First-principles data

HSE06@PBE predicts that a sheet of alpha-GeSe (1 layer) has an ionization potential (IP) of 4.73 eV. When GeSe (orthorhombic (GeS-type, Pnma)) is measured, the ionisation energy is 5.47 eV (photoemission). DFT-LDA gives a sheet of Bi₂Sb₄Te₉ in C2/m, #12 (1 layer) an ionization potential (IP) of 5.05 eV. r2SCAN meta-GGA gives rutile SnO₂(100) in P4₂/mnm, #136 (9.7 Å film) an ionization potential (IP) of 8.43 eV. In the lab, SnO2 (P42/mnm) shows an ionisation energy of 7.9 eV. DFT (PBE) predicts that a sheet of α-PbO in P4/nmm (1 layer) has an ionization potential (IP) of 4.60 eV. SCAN gives Al₃Sb₂P(100) in Cmc2₁, #36 (12.5 Å film) an ionization potential (IP) of 5.37 eV. r2SCAN meta-GGA predicts that the (001) surface of Li2TiF6 in P42/mnm (9.1 Å film) has an ionization potential (IP) of 8.85 eV. DFT (PBE) predicts that Cd₂HgS₂Se(010) in Cm, #8 (4.1 Å film) has an ionization potential (IP) of 5.79 eV. rev-vdW-DF2 gives a sheet of alpha-SnSe (1 layer) an ionization potential (IP) of 4.50 eV. Experiment gives SnSe (orthorhombic (GeS-type, Pnma)) an ionisation energy of 4.92 eV ((100) face, XPS secondary cut-off). r²SCAN+rVV10 predicts that O3-type NaCrS₂(112̄0) (5.3 Å film) has an ionization potential (IP) of 4.12 eV. DFT (PBE) predicts that a (001) film of HfO₂ (about 10 Å thick, with Se for the outermost O) has an ionization potential (IP) of 6.84 eV. DFT (PBEsol) predicts that the (010) surface plane of thenardite (Na₂SO₄) in Fddd, #70 (12.2 Å film) has an ionization potential (IP) of 6.43 eV. RPBE predicts that zinc-blende ZnS(110) (7.7 Å film) has an ionization potential (IP) of 6.06 eV. In experiments on it, the ionisation energy is 7.5 eV ((110) face, photoemission). WC gives the (010) surface of Tl3AsSe2S in Cm (4.8 Å film) an ionization potential (IP) of 4.44 eV. DFT (PBEsol) gives ScIn₃C₃(112̄0) in P6̄m2, #187 (5.7 Å film) an ionization potential (IP) of 4.28 eV. DFT (PBEsol) predicts that the (11-20) surface of SbBN2 in R3m (8.6 Å film) (remark: doubtful: the cells may differ in a second way, such as a distortion that only some of them made, so their differences needn't come from the stated change) has an ionization potential (IP) of 4.57 eV. DFT (PBE) gives Föppl-structure LiO(112̄0) (6.3 Å film) an ionization potential (IP) of 4.35 eV. r²SCAN+D3(BJ) predicts that the (110) surface of chalcopyrite CuInS2 in I-42d (7.9 Å film) has an ionization potential (IP) of 5.23 eV. Measurements on CuInS2 (I-42d) find an ionisation energy of 5.05 eV. HSE06@PBE gives a sheet of InB₂N₃ an ionization potential (IP) of 6.03 eV. rSCAN gives the (10-10) surface of wurtzite AlAs in P63mc (7.0 Å film) an ionization potential (IP) of 5.71 eV. Measurements on AlAs (F-43m) find an ionisation energy of 6 eV. DFT-LDA predicts that α-cristobalite GaPO₄(110) (14.5 Å film) has an ionization potential (IP) of 8.78 eV. PBE+D3(BJ) gives a sheet of InGaS₂ in R3m, #160 (3 layers) (remark: doubtful) an ionization potential (IP) of 6.26 eV. DFT (PBE) gives beta-Sn₃N₄(0001) (8.6 Å film) an ionization potential (IP) of 5.81 eV. Experiment gives Sn3N4 (Fd-3m) an ionisation energy of 5.9 eV (film). DFT (PBE) gives ScP(112̄0) in P6₃/mmc, #194 (3.7 Å film) an ionization potential (IP) of 5.10 eV. HSEsol predicts that the (100) surface of TiGeO4 in Pmn21 (8.7 Å film) has an ionization potential (IP) of 7.68 eV.